DFT results

SrCaSn₃O₈ (Cm) | r2SCAN meta-GGA | V/N: 14 Å³/atom
VRhZn (P4/nmm) | optB88-vdW (remark: doubtful: the average over energy may be far from the value at the Fermi level itself, and can even change the other way) | electronic density of states near the Fermi level (within about 0.2 eV): 0.684 states/eV per atom
L12 TiAl3 (Pm-3m), -0.5% biaxial strain in the (001) plane | mBEEF | V/N: 15 Å³/atom
K3TaSeTe3 (R3m), +1.6% uniaxial strain along [1-100] | HSE06 hybrid DFT | calculated VBM–CBM gap: 2.0 eV
SrHfPd₂Al (I4̄m2) | MS1 | electronic density of states near the Fermi level (within about 0.2 eV): 0.878 states/eV per atom
Mg₃BN₃ (P6₃/mmc), at 4 GPa | SOGGA | V/N: 12 Å³/atom [measured: Mg3BN3 (P63/mmc) at ambient pressure: volume = 12.46 Å³/atom (diffraction)]
GaAl₃N₄ (P4̄m2), (001) in-plane biaxial strain of -2.4% | PBEsol on HSE06 bands + spin-orbit coupling | direction-averaged μ_e at 300 K: 555.5 cm²/(V s) | μ_n (∥ strain plane, avg., 300 K): 513.4 cm²/(V s) | mobility of electrons along the normal to the strained plane at T = 300 K: 639.6 cm²/(V s) | μ_p at 300 K (isotropic average): 37.01 cm²/(V s) | mean mobility of holes parallel to the strained plane at 300 K: 45.39 cm²/(V s) | hole mobility perpendicular to the strained plane at 300 K: 20.26 cm²/(V s) [measured: Al0.75Ga0.25N (alloy, P63mc): electron mobility = 26 cm²/(V s) (film, 5.6e+18 carriers per cm³, n-type, Si-doped)]
AgZn₂AlS₄ (I4̄2m) | MGGAC (remark: doubtful) | directionally averaged hole effective mass (harmonic mean): 0.973 m0
PbSnAs₂ (I4̄2d) | r2SCAN meta-GGA (remark: doubtful: it relaxed to a cell whose proportions differ from the given one's by over 8%) | wavenumber of the lowest-lying optical phonon at the Brillouin zone centre (negative if imaginary): 41.39 cm^-1
Ti2NbAl2 (Amm2), on the lattice of Ti2VAl2 | optB88-vdW | electronic density of states near the Fermi level (within about 0.2 eV): 0.853 states/eV per atom
Co₂NiGe₂ (R3m), +1.6% [112̄0] uniaxial strain, lateral dimensions fixed | GGA-PBEsol | electronic density of states near the Fermi level (within about 0.2 eV): 0.519 states/eV per atom | strain energy: 3.175 meV/atom | longitudinal stress in uniaxial tension (+) or compression (−): 5.239 GPa
CaPtGa (P6₃/mmc) | r2SCAN meta-GGA | electronic density of states near the Fermi level (within about 0.2 eV): 0.579 states/eV per atom | direction-averaged ω_p: 6.321 eV | Drude plasma frequency for light polarized in the basal plane: 6.854 eV | intraband plasma energy for polarisation parallel to the c axis: 5.090 eV | bulk resistivity × MFP, directional mean: 9.941 10⁻¹⁶ Ω m² | ρ_0λ within the basal plane: 8.551 10⁻¹⁶ Ω m²
Ti₂CN (Cmc2₁) | GGA-PBEsol | formation enthalpy: -0.9 eV atom⁻¹
Hg₇S₄Se₃ (R3m) | Stillinger-Weber (force field) | shear modulus (VRH average): 21.67 GPa | Hill-averaged Young's modulus: 58.10 GPa | C11: 91.56 GPa | C12: 47.81 GPa | C13: 43.04 GPa | C33: 95.37 GPa
ZrCoCuZn (F4̄3m) | HSE06 hybrid DFT | V/N: 15 Å³/atom
CsAuCdTe₂ (Cmme) | optB88-vdW | formation enthalpy: -0.7 eV atom⁻¹
Ti₃PtS₃Se₅ (P3m1) | r²SCAN+rVV10 | electronic density of states near the Fermi level (within about 0.4 eV): 0.262 states/eV per atom
MnCo₃B₂ (Fmm2) | GGA-PBEsol | electronic density of states near the Fermi level (within about 0.4 eV): 0.872 states/eV per atom | spin polarisation of the electronic states near the Fermi level: -21.87 % | largest local spin magnetic moment μ_spin: 2.139 μB
AlTiTa (P4/nmm) | HSE06 hybrid DFT | calculated VBM–CBM gap: 0.0 eV
ScGa2Cu3O6 (C2/m) | HSE06 hybrid DFT (remark: doubtful: it includes the strain energy of another functional's geometry) | ΔE_mix vs. R3̄m ScCuO₂ and R3̄m GaCuO₂: 25.41 meV/atom
HfV₂Mo₃ (Cmmm) | r2SCAN meta-GGA | V/N: 16 Å³/atom
TiMoS3Se (Cm), on the lattice of TiZrS3Se | r²SCAN+rVV10 | electronic density of states near the Fermi level (within about 0.2 eV): 0.302 states/eV per atom | spin polarisation of the electronic states near the Fermi level: 98.84 % | largest local spin magnetic moment μ_spin: 1.548 μB
Ca₃AgGa₂ (P4/mmm) | GGA-PBEsol | V/N: 24 Å³/atom
ZnTiN₂ (I4̄2d) | r2SCAN meta-GGA | electron effective mass m*: 0.73 m0